{"formula": "Cu2RbS4V", "sg": "Ama2", "xc": "LAK", "cell volume per atom [A^3/atom]": 23.6, "experimental value": "volume = 22.71 Å³/atom (293 K, diffraction)"}